Debye temperature: calculated and measured

α-Mn2SiO4: calculated: PBE 447 K; LDA 486 K; r2SCAN 512 K | measured: 535 K (300 K, from elastic constants); 533 K (single crystal, from elastic constants, mean sound speed from measured single-crystal elastic constants); 535.2 K (olivine, single crystal, 298 K, from elastic constants, Hill average of single-crystal constants, resonance)
Zr2Co (I4/mcm): calculated: r2SCAN 251 K | measured: 260 K (polycrystal, calorimetric, T^3 term of low-temperature specific heat at 9 T)
alpha-Fe2O3: calculated: r2SCAN+U 648 K | measured: 660 K (calorimetric, low-temperature limit)
V2AlC MAX phase (P63/mmc): calculated: PBE0 786 K; LDA 781 K; r2SCAN 763 K | measured: 658 K (211 MAX phase, calorimetric); 696 K (211 MAX phase, from elastic constants); 681 K (211 MAX phase, calorimetric)
GdB6 (Pm-3m): calculated: r2SCAN 677 K | measured: 745 K
CuFeS2 (I-42d): calculated: PBE 298 K; PBEsol 280 K; LDA 275 K | measured: 319 K (tetragonal chalcopyrite, ceramic, 300 K, from elastic constants, derived from ultrasonic sound velocities); 294 K (chalcopyrite)
KI (Fm-3m): calculated: PBEsol 131 K; LDA 142.1 K; r2SCAN 136.8 K | measured: 132 K (cubic)
CaZn2Sb2 (P-3m1): calculated: r2SCAN+rVV10 210 K | measured: 234 K (trigonal CaAl2Si2 type, calorimetric, specific heat)